DFT results

Compound & Space group & Case & Method & Remark & Volume [Å³ per atom] & measured \\
\hline
NaLi3B2F10 & C2/m & - & HISS & - & 10.9 & - \\
gamma-gallium monoselenide & R3m & - & PET-OMAD-S+D3(BJ) (machine-learned potential) & - & 22.9 & GaSe (P63/mmc): volume = 24.13 Å³/atom (diffraction) \\
AlCl3 & R-3 & at 4.5 GPa & LDA & - & 18.4 & AlCl3 (C2/m) at ambient pressure: volume = 22.09 Å³/atom (diffraction) \\
rhombohedral thallium manganese fluoride TlMnF$_{6}$ & R$\bar{3}$ & - & PET-OMat-S (machine-learned potential) & - & 15.5 & - \\
Ga3B2P3Sb2 & R3m & +0.5% biaxial strain in the (0001) plane & PET-OMAD-S (machine-learned potential) & - & 19.3 & - \\
cubic CaHfF$_{6}$ & - & - & LDA & doubtful: the cell's symmetry or starting geometry may have kept it from a lower structure & 18.2 & - \\
MgNiPd2 & P4/mmm & - & rVV10 & - & 14.6 & - \\
MoSi2-type Au$_{2}$Al & I4/mmm & +1.6% uniaxial deformation along [110] & PET-OMat-S (machine-learned potential) & - & 16.8 & - \\
orthorhombic gallium aluminum arsenide GaAl$_{2}$As$_{3}$ & C222 & - & GFN1-xTB (tight binding) & - & 22.4 & - \\
tetragonal intermetallic ZrIrAuZn & I$\bar{4}$m2 & - & HSE12s+SOC & - & 16.3 & - \\
tetragonal Sc$_{4}$SiSe$_{3}$ & I4/mmm & +2% uniaxial deformation along [100] & LDA & - & 19.4 & - \\
TaNb2W3 & P4/mmm & - & r²SCAN & - & 16.8 & - \\
rhombohedral Ga$_{2}$Al$_{3}$P$_{2}$Sb$_{3}$ & R3m & under 1.5 GPa & r2SCAN+SOC & - & 24.9 & - \\
RbZnAs & P63/mmc & - & vdW-DF-cx & - & 27.7 & - \\
tetragonal Sc$_{2}$ZnGeN$_{4}$ & I$\bar{4}$ & - & PBEsol & - & 12.7 & - \\
wolframite-type NiMoO4 & P2/c & -2% biaxial strain in the (001) plane & HSE06 & not the ground state & 10.3 & - \\
orthorhombic intermetallic Pt$_{2}$IrZn & Cmmm & - & r²SCAN & - & 14.5 & - \\
rhombohedral ZnTe (zinc telluride) & R3m & - & PBEsol & - & 27.9 & ZnTe (F-43m): volume = 28.08 Å³/atom (diffraction) \\
tetragonal intermetallic Ru$_{2}$Ni$_{3}$Ag & P4/mmm & - & PET-OMat-S (machine-learned potential) & - & 12.9 & - \\
monoclinic Al$_{2}$In$_{2}$NP$_{3}$ & Cm & - & r2SCAN+SOC & - & 20.0 & - \\
trigonal HfPbS$_{3}$Te & P3m1 & - & rVV10 & - & 26.8 & - \\
trigonal BaInO$_{6}$I & P312 & - & PET-MAD-S 1.6 (machine-learned potential) & - & 16.2 & - \\
AgNiSb2 & P-3m1 & - & vdW-DF3-opt2 & - & 20.6 & - \\
tetragonal Fe$_{2}$CrCSn & P4/mmm & - & mBEEF & - & 12.2 & - \\